DFT results

Crystal & Space group & System & observed & Theory & Remark & Result \\
\hline
tetragonal As2BaGe & I-42d & - & - & N12-SX & - & calculated E_g^dir 1.208 eV \\
cubic RuSeTe (001) surface & P213 & 6.2 Å film & - & DFT (r2SCAN) & - & calculated E_g^dir 0.673 eV \\
trigonal Sb2Se6Sn3 (10-11) surface & P-31m & 9.3 Å film & - & hybrid DFT (HSE06) & - & calculated E_g^dir 1.044 eV \\
rhombohedral CKNO (11-20) surface & R3m & 6.2 Å film & - & hybrid DFT (HSE06) & - & calculated E_g^dir 5.364 eV \\
β-NaFeO2-type lithium indium sulfide (100) surface & - & 3.4 Å film & bulk LiInS2 (orthorhombic, Pna21): band gap = 3.57 eV (direct) & HISS & - & calculated E_g^dir 4.005 eV \\
Ti2FePtSb2 & I-42d & (110) surface, 4.3 Å film & - & hybrid DFT (HSE06) & - & calculated E_g^dir 0.963 eV \\
tetragonal AgBiOSe (101) surface & P4/nmm & 11.0 Å film & - & HSEsol+SOC & - & calculated E_g^dir 0.795 eV \\
orthorhombic ordered HgSe0.5Te0.5 (100) surface & Pmn21 & 9.0 Å film & - & mBEEF & - & calculated E_g^dir 0.974 eV \\
tetragonal HfN2OZr & I4mm & - & - & DFT (PBEsol) & - & calculated E_g^dir 1.984 eV \\
rhombohedral CaPS3 & R-3 & - & - & HSE06+D3 & - & calculated E_g^dir 3.961 eV \\
monoclinic Br2PtSe2 & C2/m & freestanding sheet, 1 layer & - & rVV10 & - & calculated E_g^dir 1.048 eV \\
tetragonal AgCuIn2Se4 (100) surface & I-42m & 5.9 Å film & AgCuIn2Se4 (alloy, I-42d): band gap = 1.09 eV (film, 300 K, optical transmission) & HLE16 & - & calculated E_g^dir 0.833 eV \\
monoclinic HgKS & C2/m & - & - & PBE0@PBE & - & calculated E_g^dir 2.509 eV \\
CaPdBN & P4/nmm & (100) surface, 13.1 Å film & - & HISS & - & calculated E_g^dir 0.506 eV \\
monoclinic Mo4S5Se2Te & Pm & - & - & DFT (LDA) & - & calculated E_g^dir 1.377 eV \\
monoclinic GaS (gallium(II) sulfide) & C2/m & freestanding sheet, 1 layer & bulk GaS (P63/mmc): smallest direct gap = 3.05 eV & HSE06+D3(BJ) & - & calculated E_g^dir 3.382 eV; harmonic mean of the directional hole effective masses 1.162 m₀ \\
tetragonal PbS5Sn4 (100) surface & I4 & 13.7 Å film & - & hybrid DFT (HSE06) & - & calculated E_g^dir 1.275 eV \\
monoclinic ordered PtS0.5Se1.5 & P21/m & freestanding sheet, 1 layer & - & DFT (LDA) & - & calculated E_g^dir 1.509 eV \\
tetragonal AuO (110) surface & I41/a & 9.6 Å film & - & MS0 & doubtful: the gap is so narrow that the bands may be crossed or inverted & calculated E_g^dir 0.170 eV \\
tetragonal Cl5Cs4Tl (110) surface & I4 & 22.7 Å film & - & hybrid DFT (HSE06) & - & calculated E_g^dir 5.149 eV \\
zircon-type ScVO4 & I41/amd & (110) surface, 4.8 Å film & bulk ScVO4 (I41/amd): optical gap = 3.49 eV (77 K, lowest band of the luminescence excitation spectrum) & GW (G0W0 from PBE) & - & calculated E_g^dir 5.876 eV \\
tetragonal CdSeTe2Zn2 (100) surface & I-4m2 & 4.3 Å film & - & hybrid DFT (HSE06) & - & calculated E_g^dir 2.625 eV \\
AsCuSr & - & (11-20)-oriented slab, about 8 Å thick (on the ordered crystal's own axes), with Sb for the outermost As & - & HISS & - & calculated E_g^dir 0.438 eV \\
monoclinic ordered MoS1.5Te0.5 & P2/m & freestanding sheet, 2 layers & - & DFT (LDA) & - & calculated E_g^dir 1.465 eV \\
tetragonal Li6S2Se (101) surface & I4/mmm & 4.0 Å film & - & vdW-DF & - & calculated E_g^dir 3.604 eV \\
Cs2ZrCl4Br2 & C2/m & (110) surface, 12.7 Å film & - & hybrid DFT (HSE06) & - & calculated E_g^dir 4.554 eV \\
rhombohedral Al4As3GaN2 (11-20) surface & R3m & 3.7 Å film & - & hybrid DFT (HSE06) & doubtful: the cells may differ in a second way, such as a distortion that only some of them made, so their differences needn't come from the stated change & calculated E_g^dir 2.571 eV \\
orthorhombic Ag2S (silver(I) sulfide) & P212121 & (001) surface, 10.6 Å film & bulk Ag2S (P21/c): band gap = 1.1 eV & DFT (PBEsol) & - & calculated E_g^dir 0.420 eV \\
monoclinic ordered Mg0.5Hg0.5O (001) surface & C2/c & 10.7 Å film & - & HISS & - & calculated E_g^dir 4.756 eV \\
W2S3Te & C2/m & - & - & HSE06+D3(BJ) & - & calculated E_g^dir 1.831 eV; harmonic mean of the directional hole effective masses 0.731 m₀ \\
tetragonal ZnSe (zinc(II) selenide) & P42/mnm & (001) surface, 12.0 Å film & bulk ZnSe (cubic, F-43m): band gap = 2.6 eV & DFT (LDA) & - & calculated E_g^dir 1.980 eV \\
GaAl3N2P2 & P3m1 & (11-20) surface, 7.0 Å film & - & HISS & - & calculated E_g^dir 2.789 eV \\